DFT results

DFT-r2SCAN gives Ta$_{6}$GaPt (Pm-3) a formation energy of -0.29 eV/atom. rSCAN predicts that Fe$_{2}$PtPdSi$_{2}$ (P4mm) (remark: doubtful: it includes the strain energy of another functional's geometry) has a formation energy of -0.37 eV/atom. rev-vdW-DF2 gives TlAgS (P4/nmm) a formation energy of -0.25 eV/atom. In experiments on TlAgS (Pnma), the formation enthalpy is -72.91 kJ/mol (298 K, EMF). DFT-HSE06 predicts that Ni$_{2}$Pd$_{2}$Au (Pmmn) (2/2 SL) (remark: doubtful: it includes the strain energy of another functional's geometry) has a formation energy of -0.14 eV/atom.